Computed values

Formula; Symmetry; Case; Theory; Remark; Highest optical phonon frequency at Γ [cm^-1]; measured
InAuO; P4/mmm; -; SevenNet-0 (machine-learned potential); "doubtful: it relaxed to a cell whose proportions differ from the given one's by over 8%; without LO-TO splitting"; 129; -
CdCl2; R-3m; +1% biaxial strain in the (0001) plane; PBE+D3(BJ); without LO-TO splitting; 222; -
GeHfO4; F-43m; -; r²SCAN+D3(BJ)-ATM; without LO-TO splitting; 1037; -
ordered Mg0.75Zn0.25O; Cmmm; -; MACE-MPA-0 (machine-learned potential); without LO-TO splitting; 534; -
TiZr2O6; Immm; -; rigid-ion Morse (force field); without LO-TO splitting; 861; -
ordered AgTa0.5Nb0.5O3; C2/c; -; MACE-MPA-0 (machine-learned potential); without LO-TO splitting; 691; -
ordered Mo0.5W0.5Te2; -; sheet; Stillinger-Weber (force field); without LO-TO splitting; 315; -
Ga3Te4; Fd-3m; -; DFT-PBEsol; without LO-TO splitting; 182; -
GeSi3; P-4m2; +3.6% biaxial strain in the (100) plane, other dimensions held; DFT-r2SCAN; without LO-TO splitting; 466; Si0.75Ge0.25 (diamond-type random alloy, Fd-3m): highest zone-centre phonon 502 cm⁻¹ (film, 300 K, Raman scattering)
MgAg2; Cmcm; -; DFT-PBEsol; without LO-TO splitting; 262; -
AlB3N2P2; R3m; -; GFN1-xTB (tight binding); without LO-TO splitting; 869; -
CuPt-ordered GaAs0.5Sb0.5; -; -; DFT-PBE; without LO-TO splitting; 238; -
PbZr3O4F6; Fm-3m; at 12 GPa; PET-OMAD-S (machine-learned potential); without LO-TO splitting; 686; -
CoIrPAs; Pmm2; -; MACE-MPA-0 (machine-learned potential); without LO-TO splitting; 338; -
NaScHfTiO6; F-43m; -; MACE-MPA-0 (machine-learned potential); without LO-TO splitting; 911; -
YAl2BO6; R32; -; MACE-MPA-0 (machine-learned potential); without LO-TO splitting; 892; -